[DFT-r2SCAN] cubic HfZn (Pm-3m, No. 221), (111) face: work function = 4.00 eV
[DFT-r2SCAN] hexagonal MnPtAl (P6_3/mmc, No. 194): volume = 14.9 Å³/atom
[DFT-r2SCAN] Mn3Ga2O8 (C2/m): density = 4.88 g/cm³, energy above competing phases = 19 meV/atom, cohesive energy = 4.98 eV/atom
[DFT-r2SCAN] monoclinic CuSi2P3 (Cc, No. 9): bulk modulus = 105 GPa
[DFT-r2SCAN] tetragonal LuNi4As2 (P4_2/mnm, No. 136): density = 9.81 g/cm³, energy above competing phases = -6 meV/atom, cohesive energy = 4.72 eV/atom, states at Fermi level = 0.64 per eV per atom
[PBEsol+DMFT at 600 K, paramagnetic] Sr2NiNbO6 (I4/m): mass enhancement by DMFT = 3.39, electronic heat capacity coefficient γ by DMFT, per formula unit = 18.5 mJ/(mol K²), instantaneous local moment by DMFT = 1.371 μB, lasting local moment by DMFT = 0.91 μB, paramagnet's gap by DMFT = 0.0 eV
[rev-vdW-DF2] PaSb2 (P4/nmm): formation energy = -0.53 eV/atom
[DFT-r2SCAN] Co2Ge (Pnma): bulk modulus = 201 GPa
[DFT-r2SCAN] tetragonal HfNbO4 (I4_1md, No. 109), (100) face: ionization potential = 4.05 eV
[DFT-r2SCAN] cubic TaTc (Pm-3m, No. 221), (100) face: surface energy = 3.39 J/m2
[DFT-r2SCAN] Sc2Zr (C2/m), (401) surface: work function = 3.18 eV
[DFT-r2SCAN] Mn4Co3 (R-3), (13-41) surface: surface energy = 2.45 J/m2
[r²SCAN+DMFT at 600 K with a fixed double counting, paramagnetic] hexagonal Y166 (P6/mmm, No. 191): paramagnet's gap by DMFT = 0.0 eV, largest instantaneous local moment along one axis by DMFT = 3.33 μB, paramagnet's largest lasting local moment along one axis by DMFT = 3.04 μB
[DFT-r2SCAN] Ti6GeN (R-3m): shear modulus = 70 GPa, Young's modulus = 182 GPa
[DFT-r2SCAN] trigonal Ba2MgH6 (P-3m1, No. 164): energy to give off H2 = 1.31 eV per molecule, mass that the first step gives off as H2 = 0.72 %
[DFT-r2SCAN] matlockite-type barium fluoride bromide: shear modulus = 19 GPa, Young's modulus = 50 GPa
[DFT-HSE06] trigonal Mo2SeS3 (P3m1, No. 156): theoretical band gap = 1.17 eV [observed: Mo2SeS3 (alloy, P63/mmc): optical gap = 1.79 eV (1 layer, photoluminescence)]
[DFT-HSE06] BaAg3F6 (Cmmm): theoretical band gap = 1.25 eV
[G0W0@r²SCAN] scheelite-type barium tungstate (I4_1/a, No. 88): theoretical excess of the least direct gap over the band gap by G0W0, before the exciton = 0.06 eV
[DFT-r2SCAN] tetragonal Mo5Ge3 (I4/mcm, No. 140): shear modulus = 106 GPa, Young's modulus = 276 GPa
[r²SCAN+rVV10] hexagonal LaPd2Ga3 (P6/mmm, No. 191): volume = 18.1 Å³/atom [observed: volume = 18.29 Å³/atom (diffraction)]
[r²SCAN+rVV10] beta-selenium(IV) oxide: bulk modulus = 31 GPa
[DFT-r2SCAN] rhombohedral Na2ZrTeO6 (R-3, No. 148): theoretical band gap = 3.52 eV
[r²SCAN+D4] triclinic tetraphosphorus decasulfide (P-1, No. 2), (10-1) face: surface energy = 0.11 J/m2
[DFT-r2SCAN] NaInO (C2/m): formation energy = -1.14 eV/atom
[r²SCAN+rVV10] CaC2-III (C2/m): density = 2.22 g/cm³, energy above competing phases = 104 meV/atom, cohesive energy = 6.02 eV/atom [observed: density = 2.17 g/cm³ (III, X-ray density)]
[DFT-HSE06] monoclinic LaCd3(CN2)2F5 (Cm, No. 8): theoretical least direct gap = 3.56 eV, density = 5.43 g/cm³, energy above competing phases = 168 meV/atom
[DFT-r2SCAN] tetragonal Gd3Ag4Cd2 (I4/mmm, No. 139) (remark: the magnetic order is undecided): largest atomic moment = 7.25 μB, magnetisation = 0.00 T, size of the spin polarisation at Fermi level = 0.00 %, lead of parallel spins over the best other order = -21 meV per magnetic atom
[DFT-r2SCAN] double perovskite Ba2ScNbO6: formation energy = -3.42 eV/atom
[r²SCAN+DMFT at 600 K with a fixed double counting, paramagnetic] tetragonal Ti4VGe3 (I4/mcm, No. 140): paramagnet's gap by DMFT = 0.0 eV, mass enhancement by DMFT = 1.25, electronic heat capacity coefficient γ by DMFT, per formula unit = 17.7 mJ/(mol K²), instantaneous local moment by DMFT = 1.864 μB, lasting local moment by DMFT = 0.27 μB
[DFT-r2SCAN] Hf2ZnB2 (P-6m2): formation energy = -0.64 eV/atom
[DFT-r2SCAN] CoPS (Pbca): formation energy = -0.61 eV/atom